First-principles data

Compound, Symmetry, Case, Theory, Result, measured
Pt2Ti2GeSi, "R3m, rhombohedral", under uniaxial strain of -0.75% in the [0001] direction, GW (G₀W₀@r2SCAN), computed smallest valence-to-conduction band gap at the same k-point 1.801 eV, -
HgMgS2, "R-3m, rhombohedral", -, QSGW, computed smallest valence-to-conduction band gap at the same k-point 4.035 eV, -
Be2PN3, Cmc21, +1.5% uniaxial strain along [001], HISS, computed smallest valence-to-conduction band gap at the same k-point 7.221 eV, -
wurtzite BP, -, under uniaxial strain of -3.6% in the [0001] direction, GW (G₀W₀@r2SCAN), computed smallest valence-to-conduction band gap at the same k-point 3.511 eV, "BP (F-43m): smallest direct gap = 4.25 eV (film, photo- and electroreflectance)"
Zn4BeS3Te2, "R3m, rhombohedral", -, N12-SX, computed smallest valence-to-conduction band gap at the same k-point 1.498 eV, -
Mo2S2SeTe, "Cm, monoclinic", +2% equibiaxial strain in (100), HSEsol, computed smallest valence-to-conduction band gap at the same k-point 1.503 eV, -
SnPbO3, "Cmcm, orthorhombic", -, HSE06 hybrid DFT, computed smallest valence-to-conduction band gap at the same k-point 3.388 eV, "SnPbO3 (Fd-3m): band gap = 2.8 eV (powder, UV-vis diffuse reflectance)"
Mg4HgS2Se3, R3m, -, HSE06 hybrid DFT, computed smallest valence-to-conduction band gap at the same k-point 1.690 eV, -
AlGaN2, "P4/mmm, tetragonal", at 3 GPa, HSE06 hybrid DFT, computed smallest valence-to-conduction band gap at the same k-point 3.842 eV, -
Zr2Zn3Cs2S8, "P-1, triclinic", -, r2SCAN+rVV10, computed smallest valence-to-conduction band gap at the same k-point 2.300 eV, -
AlAsS4, I-4, -, DD-RSH-CAM, computed smallest valence-to-conduction band gap at the same k-point 3.731 eV, -
AuBa2P, "R3m, rhombohedral", -, PBE0, computed smallest valence-to-conduction band gap at the same k-point 1.992 eV, -
Cs2Na2HfSe3S, P1, -, DFT (PBEsol), computed smallest valence-to-conduction band gap at the same k-point 2.856 eV, -
Rb4HClBr2, "P2/m, monoclinic", -, optB88-vdW, computed smallest valence-to-conduction band gap at the same k-point 3.828 eV, -
H2SO4, "C2/c, monoclinic", at 1.5 GPa, HSE06+D3(BJ), computed smallest valence-to-conduction band gap at the same k-point 9.000 eV, -
Al3InP3Sb, "P3m1, trigonal", in the unit cell of GaAl3P3Sb, HSE06 hybrid DFT, computed smallest valence-to-conduction band gap at the same k-point 1.121 eV, -
Ba2AuO2I, R-3m, -, DSH, computed smallest valence-to-conduction band gap at the same k-point 4.847 eV, -
AlGa5N6, "C222, orthorhombic", -, HSE06 hybrid DFT, computed smallest valence-to-conduction band gap at the same k-point 3.405 eV; directional harmonic mean hole mass ⟨1/mh*⟩⁻¹ 0.457 mₑ, -
KCsH4N2, "Pm, monoclinic", -, HSE12, computed smallest valence-to-conduction band gap at the same k-point 3.657 eV, -
NaRhSe2, R-3m, on the lattice of NaRhS2, HSE06 hybrid DFT, computed smallest valence-to-conduction band gap at the same k-point 1.989 eV, -
Li3PSe4, "Pmn2_1, orthorhombic", -, M06, computed smallest valence-to-conduction band gap at the same k-point 3.825 eV, -
Ga2In3P4Sb, "Cm, monoclinic", sheared by +2.25% between the [100] and [010] axes, r2SCANh, computed smallest valence-to-conduction band gap at the same k-point 1.327 eV; strain-induced change in total energy 1.209 meV per atom; σ_shear 0.690 GPa, -
Zn3Cd2MgTe6, "Pmm2, orthorhombic", -, vdW-DF3-opt1, computed smallest valence-to-conduction band gap at the same k-point 0.952 eV, -
Cd3Mg2S5, R3m, -, HSE06 hybrid DFT, computed smallest valence-to-conduction band gap at the same k-point 2.599 eV, -